Calculated properties

hexagonal TlAg6Te3 (space group P63) | GGA-PBE | mass density: 8.07 g/cm^3 | energy above the lowest-energy combination of other phases: 17 meV/atom | cohesive energy per atom: 2.54 eV per atom | total DOS at the Fermi energy: 0.18 per eV per atom
tetragonal Ni3Al4 (space group P4/mmm) | GGA-PBE | mass density: 5.01 g/cm^3 | cohesive energy per atom: 4.56 eV per atom | total DOS at the Fermi energy: 0.44 per eV per atom
cubic PaTc3C (space group Pm-3m) | r²SCAN | net magnetic moment μ: 0.00 μB/atom
rhombohedral Bi5Al3Br12 (space group R32) | r2SCAN+D4 | formation energy per atom: -0.87 eV per atom
monoclinic calcium gadolinium oxoborate (space group Cm) | GGA-PBE | cell volume per atom: 12.8 Å³ per atom; vs experiment: volume 12.49 Å³/atom (diffraction)
hexagonal BaFeO3 (space group P63/mmc) | r2SCAN+U | mass density: 6.13 g/cm^3 | energy above the lowest-energy combination of other phases: 28 meV/atom | total DOS at the Fermi energy: 0.08 per eV per atom; vs experiment: BaFeO3 (perovskite type): density 6.303 g/cm³ (X-ray cell volume)
As6O5Cl8 (space group P1) | r²SCAN | net magnetic moment μ: 0.00 μB/atom
orthorhombic ThMnSi (space group Pnma) | r²SCAN | r2SCAN saturation magnetization μ_0M_s: 0.00 T